DFT results

Q: What does r²SCAN+rVV10 give for PdZrSe2S2 (R-3m) (temperature: 300)?
A: The lattice thermal conductivity along the most conductive direction at 300 K (dispersion-corrected r2SCAN) is 24.4 W m⁻¹ K⁻¹, the lattice thermal conductivity anisotropy κ_max/κ_min at 300 K (dispersion-corrected r2SCAN) is 21.3, the isotopically pure average lattice thermal conductivity at 300 K (r2SCAN, BTE) is 17.52 W m⁻¹ K⁻¹, the mean phonon Γ/ω (r2SCAN+vdW, 300 K) is 2.5 %, the relative weight of four-phonon processes in the scattering of heat-conducting phonons at 300 K (r2SCAN Boltzmann transport) is 9 % and the Λ at κ_cum/κL = 0.5 (r2SCAN phonon BTE, 300 K) is 71.9 nm.

Q: What does perturbation theory (r²SCAN) give for LiSr₂CuN₂ (C2/m) (temperature: 300, bands: hse06, carriers: holes, doping: 19)?
A: The optical dielectric constant (AMSET input) is 6.0.

Task: estimate the GGA-PBEsol result for CdPb3 (Pm-3m).
Answer: volume per atom 28 Å^3/atom

Task: estimate the r²SCAN+D4 result for HgP₂ (P3̄m1).
Answer: mass density 6.29 g/cm3

Q: What does linear response in r²SCAN give for SrCd₂Ge₂ (I4/mmm)?
A: The EPC constant λ is 1.19.

Q: What does r²SCAN+rVV10 with independent particles and HSE06's gap, where absorption reaches 1 per μm give for NbOClF (C2) (gap: HSE06, wavelength: 459, thickness: 500) (remark: by direct transitions alone, 0.27 eV above the indirect gap)?
A: The photon energy at α = 1 × 10⁴ cm⁻¹ is 2.00 eV.

Q: What does r²SCAN give for CrP₂H (R3̄m)?
A: The electronic dielectric constant is 18.55.

Task: estimate the r²SCAN with spin-orbit coupling result for AuSiP (R3m).
Answer: energy gap from the r2SCAN meta-GGA with spin-orbit interaction 0.95 eV

Task: estimate the r²SCAN+rVV10 result for LiEr3SiS7 (P63).
Answer: formation enthalpy -1.9 eV per atom

Task: estimate the r²SCAN, of the electrons alone, at long wavelengths result for LiSc(CN2)2 (C2/m).
Answer: refr. index 2.032 and optical anisotropy Δn 0.769

Q: What does r²SCAN+rVV10 give for Rb₂AgBiCl₆ (Fm3̄m)?
A: The formation enthalpy is -1.6 eV per atom.

Task: estimate the r²SCAN+rVV10 result for ZnCN2 (I-42d).
Answer: εs 7

Task: estimate the r²SCAN result for K₂LiInAs₂ (Cmce).
Answer: volume per atom 27 Å^3/atom
In the lab, it shows a volume of 26.55 Å³/atom (diffraction).

Q: What does r²SCAN+rVV10 give for KPbClF₂ (Cmcm)?
A: The mass density is 5.13 g/cm3 and the atomization energy per atom is 3.89 eV per atom.

Task: estimate the r²SCAN+rVV10 result for BaPdTe₂ (Cmcm).
Answer: formation enthalpy -1.1 eV per atom

Task: estimate the r²SCAN+rVV10 with independent particles and HSE06's gap, at long wavelengths result for TcSO6F (P21/c).
Answer: IPA birefringence Δn(0) in the static limit 0.287 and static refractive index in the independent-particle approximation 1.93

Task: estimate the an optimally tuned hybrid (PBE-based, with a spin-orbit correction) result for SnSbTe2Cl (R3m).
Answer: calculated direct–fundamental bandgap difference (optimally tuned hybrid functional) 0.00 eV

Q: What does r²SCAN give for Mg(HCO₂)₂ (P2₁/c)?
A: The net spin moment is 0.0 μB per atom.

Task: estimate the r²SCAN result for half-Heusler MgNiSb (F4̄3m).
Answer: formation enthalpy -0.4 eV per atom

Q: What does r²SCAN+rVV10 give for CsSrGaH₆ (F4̄3m)?
A: The formation enthalpy is -0.2 eV per atom.

Q: What does a fit to the RPA's screening (on r²SCAN's bands) give for Ba₃Ti₂GeO₉ (Cm)?
A: The screening wave vector is 1.44 Å⁻¹.

Q: What does a learned potential, on a structure that the potential relaxed and DFT didn't give for NaPdB (P6̄m2)?
A: The V_MLIP (MLIP-relaxed geometry, not DFT-relaxed) is 16.50 Å^3/atom, the E_f (MLIP energy and geometry, not DFT-relaxed) is 0.187 eV per atom and the ΔE_MLIP vs. competing phases (MLIP-relaxed, not DFT-relaxed) is 369 meV atom⁻¹.

Q: What does GGA-PBEsol give for Hf₃HgB₄ (P6̄m2)?
A: The phonon contribution to the resistivity at T = 300 K along the best-conducting axis is 8.04 micro-ohm cm, the ρ_max/ρ_min over crystal directions is 9.24, the ρph(77 K) from Ziman's resistivity formula is 1.79 micro-ohm cm, the temperature coefficient of the phonon-limited resistivity at 300 K is 0.394 % per K, the Drude relaxation time at 300 K is 23.4 fs and the DFT-PBEsol intraband plasma frequency is 4.27 eV.

Task: estimate the r²SCAN result for CaNb₂WSe₆ (P6̄2m) (gap: own, wavelength: 589, thickness: 500).
Answer: Δn at 589 nm 1.417